Computed values

HSE06 run on Li₂PbI₄ (No. 12) finished: calculated band gap = 3.36 eV
PET-OMat-S (machine-learned potential) run on Ca₆AgAuGa₄ (No. 139) finished: volume = 24.8 Å³ per atom
MACE-MPA-0 (machine-learned potential) run on Ag3ScCl6 (R-3) finished: formation energy = -1.22 eV per atom
DD-RSH-CAM run on AgAlSnS₄ (No. 82) finished: calculated smallest direct gap = 3.437 eV
HLE16 run on HfRhBi (F-43m) finished: calculated smallest direct gap = 0.274 eV
SevenNet-l3i5 (machine-learned potential) run on ordered Ti₃ZnAl₀.₅In₁.₅ (No. 107) finished: bulk modulus = 109 GPa
optB88-vdW run on Cu2ZnPbS2Se2 (Fmm2) finished: density of states within about 0.2 eV of the Fermi level = 0.391 states/eV per atom, shear modulus (Hill average) = 17.82 GPa, Young's modulus (Hill average) = 48.24 GPa, Poisson's ratio (Hill average) = 0.354, longitudinal speed of sound in a polycrystal = 3.779 km/s, transverse speed of sound in a polycrystal = 1.798 km/s
r2SCAN run on RbLaTl₂Br₆ (No. 146) finished: static dielectric constant = 8.4
HISS run on SrMgPdSnGe (No. 20) finished: volume = 22.9 Å³ per atom
HSE06+D3 run on ordered InSBr₀.₅I₀.₅ (No. 8) finished: density = 4.381 g/cm³, mean distance to the nearest neighbour = 2.529 Å, lattice constant a = 14.69 Å, lattice constant b = 4.069 Å, lattice constant c = 7.448 Å, β of the conventional cell = 121.5 °
LC-ωPBE run on ordered Ba₀.₂₅Sr₀.₅Ca₀.₂₅Te (No. 65) finished: calculated smallest direct gap = 6.723 eV
HSE06 run on AgInRuH₆ (No. 149), on the lattice of KInRuH6 (remark: doubtful: this method may have relaxed the cell to another structure than the given one; without LO-TO splitting) finished: highest zone-center phonon frequency = 1781 cm⁻¹
MS2 run on CdHfO₃ (No. 161) (remark: doubtful: it includes the strain energy of another functional's geometry) finished: formation energy = -2.51 eV per atom
HSE06 run on TaRh₂Al (No. 225) finished: volume = 14.8 Å³ per atom
WC run on MgYZn₂Hg (No. 119) finished: calculated band gap = 0.00 eV
PBEsol run on RbPtO₆Cl (No. 149), -1% uniaxial strain along [0001] finished: static dielectric constant = 9.1
PBEsol run on ordered Sc₀.₂₅Ga₀.₂₅Al₀.₅N (No. 8) finished: calculated band gap = 3.01 eV
PBEsol run on Li₃Ag₂AuF₆ (No. 12) finished: formation energy = -1.90 eV per atom
r2SCAN run on ordered CdBeS₁.₅Se₀.₅ (No. 38) finished: static dielectric constant = 9.2
PET-MAD-S 1.6+D3(BJ) (machine-learned potential) run on AsSeCl (No. 186) finished: lowest optical phonon at the zone centre (negative if imaginary) = 28.10 cm⁻¹
r2SCAN+D3(BJ) run on Na₂MgZrS₄ (No. 10) (remark: doubtful: it includes the strain energy of another functional's geometry) finished: formation energy = -1.79 eV per atom
DD-RSH-CAM+SOC run on Ba₂LaNbO₆ (No. 12), +1% uniaxial strain along [010] finished: calculated band gap = 5.76 eV
HSE12s run on ordered Hf₀.₅Zr₀.₅SnAs (No. 99) finished: density of states within about 0.2 eV of the Fermi level = 0.391 states/eV per atom
PBEsol run on L12 TiIr3 (Pm-3m) finished: volume = 14.1 Å³ per atom [lab value: volume 14.21 Å³/atom (diffraction)]